Calculated properties

## chalcopyrite AgAlS2 (I-42d)
TASK results
calculated widest gap near the Fermi level: 3.549 eV
calculated gap between filled and empty levels: 3.549 eV
expt.: band gap = 3.13 eV (single crystal, room-temperature gap)

## Co1 Ge1 U1(010) (Pnma, orthorhombic), 6.5 Å film
DFT (PBEsol) results
mean distance to the nearest neighbour: 2.276 Å
distance between the film's outermost nuclei: 4.756 Å
shortest distance between two atoms: 2.139 Å

## In1 Pd1 Zr6(100) (I4/mmm, tetragonal), 8.8 Å film
r2SCAN meta-GGA results
work function: 3.78 eV

## Mo1 Nb1 S1 Se3 (Pmm2, orthorhombic), neutral molybdenum antisite on the niobium site (next to 6 Se), 24-atom cell
rVV10 results
density of states within about 0.4 eV of the Fermi level: 0.498 states/eV per atom

## Au1 Cu4 Zr1 (F-43m, cubic), neutral copper antisite on the gold site, 24-atom cell, from the pure elements
PET-OMAD-S (machine-learned potential) results
defect formation energy: 1.02 eV

## Fe2 Ni5 (C2/c, monoclinic)
PBEsol+DMFT results
largest lasting moment of a d shell in the paramagnet: 2.384 μB
largest instantaneous moment of a d shell: 2.671 μB

## Sc5Ti3N8 (R-3m)
HISS results
bulk modulus: 263 GPa

## TiCo4Ge6 (I-42m), (100) surface, 9.1 Å film
r2SCAN meta-GGA results
surface energy: 1.58 J/m2

## ZrW2O8 (P-3m1), sheet, 1 layer
DFT-LDA results
calculated band gap: 3.32 eV
expt.: bulk ZrW2O8 (P213): band gap = 4.0 eV (powder)

## Au2Al (Fm-3m), (110) surface, 12.7 Å film
rev-vdW-DF2 results
remark: doubtful
density of states within about 0.2 eV of the Fermi level: 0.439 states/eV per atom

## O1 Ti6 (C2/m, monoclinic), bismuth incorporated on the titanium sublattice, 1 in 24
HISS results
density of states within about 0.4 eV of the Fermi level: 0.582 states/eV per atom

## La1 Na1 O8 S2 (P-1, triclinic), europium incorporated on the lanthanum sublattice, 1 in 4
SevenNet-0 (machine-learned potential) results
substitution energy: 2.27 eV

## Ca1 Cl6 Li2 Pb1 (R3, rhombohedral), neutral calcium antisite on the lithium site (site 2 of 2), 30-atom cell
DD-PBE0 results
calculated widest gap near the Fermi level: 3.643 eV
calculated gap between filled and empty levels: 2.512 eV
net spin moment of the cell: 1 μB
largest spin moment on one atom: 0.364 μB

## S3 Se1 Sn2 (P3m1, trigonal), aluminum incorporated on the tin sublattice (next to 6 S), 1 in 8
r2SCAN+D3(BJ) results
lattice constant a: 3.695 Å
lattice constant c: 11.55 Å
mean distance from the doped site to its 6 nearest neighbours: 2.467 Å
change in volume per atom: -4.492 %

## Al2 Ga1 In1 P4 (Amm2, orthorhombic), titanium incorporated on the indium sublattice, 1 in 4
HLE16 results
calculated widest gap near the Fermi level: 0.864 eV
calculated gap between filled and empty levels: 0.275 eV

## Hf1 Mo1 Zn1 Zr1 (F-43m, cubic), neutral hafnium vacancy, 32-atom cell, from the pure elements
PET-OMat-S (machine-learned potential) results
defect formation energy: 3.16 eV

## Al1 Co2 Fe1 (Fm-3m, cubic), titanium incorporated on the aluminum sublattice, 1 in 8
r2SCAN meta-GGA results
remark: doubtful
lattice constant a: 5.682 Å
mean distance from the doped site to its 8 nearest neighbours: 2.458 Å
change in volume per atom: 1.224 %

## FeCoNiGa (I-4m2), neutral Fe-on-Ga antisite, 32-atom cell, from the pure elements
DFT (PBEsol) results
defect formation energy: 0.95 eV

## Bi3 S6 Sb1(100) (Cmc2_1, orthorhombic), 10.9 Å film
sX-LDA results
remark: doubtful: the cells may differ in a second way, such as a distortion that only some of them made, so their differences needn't come from the stated change
calculated smallest direct gap: 2.000 eV

## N1 Ta1 W1(100) (P4/nmm, tetragonal), 9.2 Å film
DFT (PBEsol) results
surface energy: 3.66 J/m2

## In3Ga2Te5 (I4/mmm)
DFT (PBEsol) results
bulk modulus: 50 GPa

## Al4 As1 In4 P5 Sb2 (P1, triclinic)
HSE06 hybrid DFT results
density: 4.288 g/cm³
mean distance to the nearest neighbour: 2.472 Å
lattice constant a: 7.163 Å
lattice constant b: 8.268 Å
lattice constant c: 8.319 Å
mean distance from P to its 4 nearest neighbours: 2.491 Å

## O1 Sr1 (P4_2/mnm, tetragonal)
G0W0+BSE results
refractive index at 589 nm with excitons: 1.845
expt.: O1 Sr1 (rock-salt, Fm-3m): refractive index = 1.87 (at 589 nm)

## Ir1 La1 P1 Rh1 Sn1 (P4/nmm, tetragonal)
DFT (PBEsol) results
bulk modulus: 158 GPa

## O1 Zn2 Zr3 (P4_132, cubic)
DFT (PBEsol) results
energy of formation: -1.12 eV/atom

## B4 Mn2 Ta1(010) (Immm, orthorhombic), 7.8 Å film
DFT-LDA results
work function: 4.93 eV

## Cd1 In1 S1 Sb1(11-20) (R3m, rhombohedral), 4.4 Å film
MACE-MPA-0+D3(BJ) (machine-learned potential) results
surface energy: 0.44 J/m2

## Mn2ZrWO8 (Cmmm), (100) surface, 9.7 Å film
optB88-vdW results
remark: not the ground state
net moment: 0.67 μB/atom

## Ni4 Pd1, film with its surfaces parallel to the (110) planes, about 8 Å thick ({210} on the underlying cubic axes), with Fe for the outermost Ni
DFT (PBEsol) results
mean distance to the nearest neighbour: 2.395 Å
height between the outermost atoms: 6.967 Å
distance from a replaced site to the nearest atom of the rest of the film: 2.336 Å

## CaLa2Ir (R-3m)
DFT (PBEsol) results
elastic constant C13: 12.29 GPa
elastic constant C33: 26.79 GPa
elastic constant C44: 8.29 GPa
Poisson's ratio (Hill average): 0.295
longitudinal speed of sound in a polycrystal: 2.530 km/s
transverse speed of sound in a polycrystal: 1.364 km/s

## In2PAs (P4/mmm)
DFT (PBEsol) results
density of states within about 0.2 eV of the Fermi level: 0.517 states/eV per atom
mean Fermi velocity: 7.049 10⁵ m/s

## Nb2TiVS5O3 (Cm)
HSE06 hybrid DFT results
net moment: 0.18 μB/atom